Formula & Space group & Case & Theory & Remark & Result & expt. \\
\hline
ZrMoN$_2$ & P$\bar{6}$m2 & under biaxial strain of +3% in the (0001) plane & DFT-LDA & - & density of states within about 0.2 eV of the Fermi level 0.287 states/eV per atom; mean Fermi velocity 2.335 10⁵ m/s & - \\
SnSi$_7$C$_4$Ge$_4$ & P3m1 & under biaxial strain of +1.6% in the (0001) plane & GFN1-xTB (tight binding) & - & volume 17.3 Å³/atom & - \\
SrCaHfZrO$_6$ & F$\bar{4}$3m & under 6 GPa & HSE06@PBE & - & calculated smallest direct gap 5.447 eV & - \\
ordered W$_{0.375}$Mo$_{0.625}$N & Cm & under biaxial strain of -1% in the (001) plane & PET-MAD-S 1.6 (machine-learned potential) & - & volume 10.0 Å³/atom & - \\
ordered SnS$_{1.75}$Se$_{0.25}$ & R3m & under biaxial strain of -0.8% in the (10$\bar{1}$0) plane & PET-MAD-S 1.6 (machine-learned potential) & - & volume 23.7 Å³/atom & - \\
PdAu$_7$ & Cmmm & -3% [100] uniaxial strain & GGA-PBEsol & - & lattice constant a 5.607 Å; lattice constant b 16.45 Å; lattice constant c 2.919 Å; density 18.32 g/cm³; mean distance to the nearest neighbour 2.787 Å; shortest distance from Au to its first shell of neighbours 2.771 Å & - \\
CuCo2S4 & Fd-3m & at 1.5 GPa & SevenNet-l3i5 (machine-learned potential) & - & volume 15.0 Å³/atom & CuCo2S4 (Fd-3m) at ambient pressure: volume 15.14 Å³/atom (diffraction) \\
rhombohedral BiFeO$_3$ & - & under 6 GPa & WC & - & net magnetic moment 0.00 μB/atom & BiFeO3 (perovskite): saturation moment per atom 0.01 μB (in a saturating field, 5 K, weak ferromagnetism of canted antiferromagnet, epitaxial film, SQUID magnetometry) \\
LiInPCl & R3m & - & r²SCAN & doubtful & hole mass (harmonic mean over directions) 0.335 m_e & - \\
Ge$_2$C & P$\bar{3}$m1 & - & GGA-PBEsol & - & density 5.719 g/cm³; mean distance to the nearest neighbour 1.994 Å; lattice constant a 3.395 Å; lattice constant c 9.151 Å; mean distance from the C site to its 4 nearest neighbours 1.948 Å & - \\
In4Te2SeS & - & sheet, +0.75% uniaxial strain along a shortest lattice vector & DFT-LDA & doubtful & ionization energy 5.52 eV & - \\
ZrVC2 & C2/m & -1.6% uniaxial strain along [100] & r²SCAN & - & density of states within about 0.2 eV of the Fermi level 0.423 states/eV per atom; energy relative to the unstrained cell 3.409 meV/atom; uniaxial stress, positive in tension -6.186 GPa & - \\
ordered Sc$_{0.5}$In$_{0.5}$N & Pmn2$_1$ & +1.6% [001] uniaxial strain & r²SCAN+D3(BJ) & - & mean electron effective mass 0.35 m_e & - \\
ordered Ge$_{0.5}$Si$_{0.5}$O$_2$ & P2$_1$ & under biaxial strain of -1% in the (001) plane & PET-OMat-S (machine-learned potential) & - & volume 15.2 Å³/atom & - \\
In$_4$N$_3$P & P$\bar{4}$3m & - & PBE0 & doubtful: the run may have ended in a false, metastable or unconverged electronic or spin state & calculated band gap 0.00 eV & - \\
GeSb$_2$S$_4$ & I$\bar{4}$m2 & - & BLYP & doubtful: it includes the strain energy of another functional's geometry & formation energy -0.03 eV/atom & - \\
hexagonal ZnTe & P6$_3$mc & -1% [0001] uniaxial strain & GGA-PBEsol & - & lowest optical phonon at the zone centre (negative if imaginary) 37.89 cm⁻¹ & - \\
Ba$_2$TiSnO$_6$ & P4/mmm & (001)-plane biaxial strain: +2%, cell clamped out of plane & AM05 & - & energy relative to the unstrained cell 10.96 meV/atom; mean in-plane stress, positive in tension 6.733 GPa & - \\
Pt$_2$PdRuGe$_2$Si$_2$ & Pm & - & MACE-MPA-0 (machine-learned potential) & - & lowest optical phonon at the zone centre (negative if imaginary) 63.78 cm⁻¹ & - \\
α-WB & I41/amd & -3% uniaxial strain along [001] & r²SCAN & - & mean transverse strain 0.884 % & - \\
HfCoGe$_2$Si$_2$ & R3m & under biaxial strain of -3% in the (11$\bar{2}$0) plane & AM05 & - & calculated band gap 0.00 eV & - \\
HfCl$_4$ & P2/c & under biaxial strain of +0.75% in the (001) plane & PBE+D3(BJ) & - & energy relative to the unstrained cell -0.017 meV/atom; mean in-plane stress, positive in tension 0.140 GPa & - \\
La3Mo2N3O4 & Immm & - & PET-OMAD-S (machine-learned potential) & - & shear modulus (Hill average) 55.78 GPa; Young's modulus (Hill average) 151.2 GPa; Poisson's ratio (Hill average) 0.355; longitudinal speed of sound in a polycrystal 5.811 km/s; transverse speed of sound in a polycrystal 2.754 km/s; elastic Debye temperature 387.9 K & - \\
GeCO$_4$ & F$\bar{4}$3m & - & GGA-PBE & - & volume 15.2 Å³/atom & - \\
ScGa2N3 & Imm2 & - & GGA-PBEsol & without LO-TO splitting & highest zone-center phonon frequency 635 cm-1 & - \\
HoNiSb & F-43m & - & r²SCAN & - & density of states within about 0.2 eV of the Fermi level 2.098 states/eV per atom; mean Fermi velocity 0.801 10⁵ m/s; spin polarisation near the Fermi level -89.01 %; largest spin moment on one atom 3.732 μB & - \\
MoSeTe & P$\bar{6}$m2 & - & DFT-LDA & without LO-TO splitting & highest zone-center phonon frequency 343 cm-1 & - \\
Hf$_3$Zr$_3$CN$_5$ & P2/m & - & PET-MAD-S 1.6 (machine-learned potential) & - & bulk modulus 212 GPa & - \\
ordered Hf$_{0.5}$Zr$_{0.5}$Si & P2$_1$/c & - & GGA-PBEsol & - & lattice constant a 6.452 Å; lattice constant b 6.882 Å; lattice constant c 6.453 Å; density 7.969 g/cm³; mean distance to the nearest neighbour 2.576 Å; β of the conventional cell 108.6 ° & - \\
LiCdFeF$_6$ & P$\bar{3}$1c & - & PBE+U & - & net magnetic moment 0.00 μB/atom & - \\
LuScTaNbO8 & P2 & - & GGA-PBE & - & hole mass (harmonic mean over directions) 2.207 m_e & - \\
PdNiGe$_2$ & Pmn2$_1$ & +2% uniaxial deformation along [001], cell otherwise fixed & GGA-PBEsol & - & density of states within about 0.2 eV of the Fermi level 0.329 states/eV per atom; energy relative to the unstrained cell 3.229 meV/atom; uniaxial stress, positive in tension 3.630 GPa & - \\